Simulation summary

We ran DFT-r2SCAN on Ag4SO5 (space group I4/m) and found that its average volume per atom is 11.8 Å3/atom.
We ran DFT-PBEsol on Ni2Sn3 (space group #164) and found that its average volume per atom is 18.5 Å3/atom.
We ran DFT-r2SCAN on MoNi4 (space group #87) (+1% biaxial strain in the (110) plane) and found that its average volume per atom is 11.5 Å3/atom. When unstrained MoNi4 (I4/m) is measured, the volume is 11.66 Å³/atom (diffraction).
When C8H6N2O2Se4 (space group P-1) (-0.8% biaxial strain in the (100) plane) is calculated with r²SCAN+D3(BJ), the average volume per atom is 13.0 Å3/atom.
When Co4SiGe (space group Pmc21) is calculated with DFT-r2SCAN (remark: doubtful), the average volume per atom is 10.9 Å3/atom.
We ran DFT-PBEsol on Mn3WO8 (space group #3) (remark: not the ground state) and found that its average volume per atom is 10.0 Å3/atom.
When MnAl2TiO6 (space group R3) is calculated with r²SCAN+rVV10 (remark: not the ground state), the average volume per atom is 9.4 Å3/atom.
We ran DFT-r2SCAN on Fe2CoPt3 (space group #65) (at 10 GPa) and found that its average volume per atom is 13.2 Å3/atom.